We ran r2SCAN+U on Na3CoGeO5 in P2_1 and found that its formation energy per atom is -1.75 eV atom⁻¹.
We ran r2SCAN+U on Pr6Ni4O13 in Amm2 and found that its formation energy per atom is -2.72 eV atom⁻¹.
We ran r2SCAN meta-GGA on RhSn4 in P4/nbm and found that its formation energy per atom is -0.19 eV atom⁻¹.
Experimentally, FeWO4 (P2/c) has a formation enthalpy of -1155 kJ/mol (298 K). We ran r2SCAN+U on FeWO4 in Pc and found that its formation energy per atom is -1.98 eV atom⁻¹.
We ran r2SCAN meta-GGA on BaSrCuHgO4 in P4mm and found that its formation energy per atom is -1.83 eV atom⁻¹.
We ran r2SCAN+rVV10 on LaPt2Ge in P6_3/mmc and found that its formation energy per atom is -0.95 eV atom⁻¹.
We ran r2SCAN meta-GGA on Ac2Ti3O9 in Cmmm and found that its formation energy per atom is -3.55 eV atom⁻¹.
When TlInO2 in Ima2 is calculated with r2SCAN+rVV10, the formation energy per atom is -1.31 eV atom⁻¹.
When LuMoBO6 in P2_1 is calculated with r2SCAN+rVV10, the formation energy per atom is -2.79 eV atom⁻¹.
When Ti3Pt3CuSb2 in P3m1 is calculated with r2SCAN meta-GGA, the formation energy per atom is -0.70 eV atom⁻¹.
In the lab, SrSO4 (Pnma) shows a formation enthalpy of -1453.1 kJ/mol (298 K). We ran HSE06 hybrid DFT on SrSO4 in I4_1/a and found that its formation energy per atom is -2.28 eV atom⁻¹.
We ran DFT (PBE) on MnCoSi2 in Pmn2_1 and found that its formation energy per atom is -0.37 eV atom⁻¹.
When LaIr3Ga2 in P6/mmm is calculated with r2SCAN meta-GGA, the formation energy per atom is -0.75 eV atom⁻¹.
Measurements on CaB2O4 (Pbcn) find a formation enthalpy of -2031 kJ/mol, or -3.0071 eV/atom (298 K). When CaB2O4 in Ama2 is calculated with DFT (PBE), the formation energy per atom is -2.67 eV atom⁻¹.
We ran r2SCAN+rVV10 on B5H9 in I4mm and found that its formation energy per atom is -0.04 eV atom⁻¹.
When CaFeO3 in R-3c is calculated with r2SCAN meta-GGA, the formation energy per atom is -2.27 eV atom⁻¹.
We ran r2SCAN+U on CePr2I2Br5 in I4/mmm and found that its formation energy per atom is -1.93 eV atom⁻¹.
As measured, NiP2 (C2/c) has a formation enthalpy of -129.3 kJ/mol (298 K, relative to white phosphorus). When NiP2 in Pnnm is calculated with DFT (PBE), the formation energy per atom is -0.41 eV atom⁻¹.
When TlAuF4 in Immm is calculated with r2SCAN meta-GGA, the formation energy per atom is -1.55 eV atom⁻¹.
When Ni3Bi2S2 in Cmcm (treated as non-magnetic) is calculated with r2SCAN meta-GGA, the formation energy per atom is -0.30 eV atom⁻¹.
When CoP2 in Pnnm (no spin) is calculated with DFT (PBE), the formation energy per atom is -0.53 eV atom⁻¹.
We ran r2SCAN meta-GGA on PbMnO3 in Fd-3m and found that its formation energy per atom is -1.59 eV atom⁻¹.
Measurements on Li3AlN2 (Ia-3) find a formation enthalpy of -567.8 kJ/mol (high-temperature oxide melt drop solution calorimetry). We ran DFT (PBE) on Li3AlN2 in I-42d and found that its formation energy per atom is -0.80 eV atom⁻¹.
We ran r2SCAN+rVV10 on K4Ca2As2Te in I4/mmm and found that its formation energy per atom is -1.06 eV atom⁻¹.